DFT (LDA) run on tetragonal Ga2Sc2Mg (P4/mbm), +1% biaxial strain in the (001) plane finished: calculated band-gap energy = 0.00 eV
AM05 run on tetragonal Zn2SSe (P4/mmm) finished: calculated band-gap energy = 0.00 eV
HSE03 run on B2PN, two-dimensional (2D) nanosheet, -1.5% biaxial strain in its plane finished: calculated band-gap energy = 2.36 eV
HSE06@PBE run on W3MoS4Se4 (Pmm2), at 2 GPa finished: calculated band-gap energy = 1.20 eV
HSEsol run on rutile (titanium dioxide), -1.2% uniaxial strain along [001] finished: calculated band-gap energy = 3.30 eV [observed: unstrained TiO2 (rutile, P42/mnm): band gap = 3.0 eV]
vdW-DF-cx run on monoclinic Mg4SSe3 (Pm), -2.4% uniaxial strain along [001] finished: calculated band-gap energy = 2.82 eV
DFT-r2SCAN run on ZrMo2O8 (zirconium molybdate), two-dimensional (2D) nanosheet finished: calculated band-gap energy = 3.70 eV
DFT-r2SCAN run on PtS2 (P-3m1) (remark: doubtful: so small a gap may close between the k-points) finished: calculated band-gap energy = 0.07 eV [observed: band gap = 0.95 eV (layer-type structure)]
DFT-PBEsol run on triclinic Pb2SSe (P-1), P-1 order (remark: doubtful: so small a gap may close between the k-points) finished: calculated band-gap energy = 0.03 eV [observed: PbS0.5Se0.5 (alloy, Fm-3m): band gap = 0.33 eV (300 K)]
DFT (LDA) run on CoIn2TiO6 (P-6m2) finished: calculated band-gap energy = 0.00 eV
DFT-PBEsol run on monoclinic Li4ClI3 (Cm), at 0.5 GPa finished: calculated band-gap energy = 4.12 eV
HSEsol run on rhombohedral AlH3 (alane) (R-3c), -2.4% biaxial strain in the (0001) plane, other dimensions held finished: calculated band-gap energy = 3.38 eV [observed: unstrained AlH3 (R-3c): optical gap = 3.72 eV (powder, UV-vis diffuse reflectance absorption edge)]
DFT-PBE run on tetragonal ScGaN2 (P-4m2), on the lattice of GaAlN2 finished: calculated band-gap energy = 2.52 eV
DFT-PBE run on monoclinic Al2GaAs3 (Cc) finished: calculated band-gap energy = 1.46 eV
DFT (LDA) run on LuScAl2O6 (Imm2), on the lattice of LaScAl2O6 finished: calculated band-gap energy = 3.50 eV
LAK run on tetragonal indium monotelluride finished: calculated band-gap energy = 0.35 eV [observed: band gap = 0.22 eV (polycrystal, optical absorption)]
GLLB-SC run on rock-salt lithium chloride, at 3 GPa finished: calculated band-gap energy = 10.89 eV [observed: LiCl (Fm-3m) at ambient pressure: band gap = 9.33 eV]
HSEsol run on low quartz (silica), at 8 GPa finished: calculated band-gap energy = 8.19 eV [observed: SiO2 (hexagonal, P3121) at ambient pressure: band gap = 8.9 eV (direct)]
LAK run on empressite (AgTe) finished: calculated band-gap energy = 0.61 eV [observed: band gap = 0.73 eV (orthorhombic)]
GW (G0W0 from PBE) run on hexagonal Li3N (lithium nitride) (P6/mmm), +1% biaxial strain in the (0001) plane finished: calculated band-gap energy = 1.77 eV [observed: unstrained Li3N (hexagonal alpha-Li3N, P6/mmm): band gap = 2.18 eV (single crystal, optical measurement)]
HSE06@PBE run on monoclinic CdLi2GeO4 (C2/m) finished: calculated band-gap energy = 3.59 eV
HSE06@PBE run on CdHgBr2I2 (P-4m2), +3% biaxial strain in the (001) plane finished: calculated band-gap energy = 2.09 eV
DFT-PBE run on PdTeSe (C2/m), +0.75% uniaxial strain along [010] finished: calculated band-gap energy = 0.00 eV
HSE06+D3(BJ) run on tetragonal LiInTe2 (lithium indium telluride) (I4/mcm) finished: calculated band-gap energy = 1.14 eV [observed: LiInTe2 (tetragonal, I-42d): band gap = 1.5 eV (direct)]
DFT-PBEsol run on zinc-blende ZnTe finished: calculated band-gap energy = 1.24 eV [observed: band gap = 2.25 eV (cubic, 300 K)]
vdW-DF2 run on fcc cobalt finished: calculated band-gap energy = 0.00 eV [observed: band gap = 0 eV (A1, metallic, no gap)]
DFT (LDA) run on monoclinic WNbS2Se2 (Pm), -0.75% uniaxial strain along [010] finished: calculated band-gap energy = 0.00 eV
HSEsol run on ellisite (Tl3AsS3) finished: calculated band-gap energy = 1.59 eV
SCAN run on orthorhombic Zn2TlNaF6 (Pmm2), at 5 GPa finished: calculated band-gap energy = 4.48 eV
HSEsol run on ScAlN2 (P4/mmm) finished: calculated band-gap energy = 1.72 eV
HSE06@PBE run on monoclinic Li7NaO4 (Cm), +1% biaxial strain in the (010) plane finished: calculated band-gap energy = 5.89 eV
HSE06@PBE run on orthorhombic PtRb2S2 (Immm), -3% biaxial strain in the (001) plane finished: calculated band-gap energy = 2.34 eV